DFT results

When NaHgBr3 (#221) is calculated with DFT (PBEsol), the atomic volume is 33.0 Å^3/atom.

When Nb8Ni3Au (#12) is calculated with r2SCAN meta-GGA, the atomic volume is 16.0 Å^3/atom.

When YIrSi3 (I4mm) is calculated with vdW-DF3-opt1, the atomic volume is 17.1 Å^3/atom.

When CClN (R3m) is calculated with r2SCAN+D3(BJ), the atomic volume is 19.5 Å^3/atom. In experiments on CClN (Pmmn), the volume is 21.63 Å³/atom (diffraction).